DFT results

At the HSE06@PBE level, rock-salt MgSe (space group Fm-3m) shows a theoretical band gap of 2.7 eV. When MgSe (zinc blende, F-43m) is measured, the band gap is 4.05 eV (300 K).
At the HSE06@PBE level, YAlN₂ (space group P3m1, No. 156) (at 3 GPa) shows a theoretical band gap of 3.0 eV.
At the LDA level, GeSiC2 (space group P-6m2) shows a theoretical band gap of 1.3 eV.
At the GW (G₀W₀@PBE) level, hexagonal lithium phosphide (-2% biaxial strain in the (0001) plane) shows a theoretical band gap of 1.3 eV.
At the HSE06 level, zinc-blende ZnS (-3% biaxial strain in the (001) plane, other dimensions held) shows a theoretical band gap of 3.7 eV. In experiments on unstrained ZnS (cubic, F-43m), the band gap is 3.8 eV (single crystal).
According to HSE06@PBE, wurtzite boron nitride has a theoretical band gap of 6.6 eV. When BN (phase not stated) is measured, the band gap is 6.4 eV (300 K, indirect).
At the HSE06@PBE level, PbSb2O6 (space group P-31m) (+1% biaxial strain in the (0001) plane) shows a theoretical band gap of 2.9 eV. Experimentally, unstrained PbSb2O6 (P-31m) has a band gap of 3.54 eV (powder, UV-vis diffuse reflectance).
At the HSE06 level, ordered Si₀.₅Ge₀.₅ (space group P3̄m1, No. 164) shows a theoretical band gap of 0.8 eV. Experimentally, Si0.5Ge0.5 (alloy, amorphous) has an optical gap of 1.43 eV (film, hydrogenated a-Si,Ge:H, about 50 at.% Ge, magnetron sputtered, Tauc plot).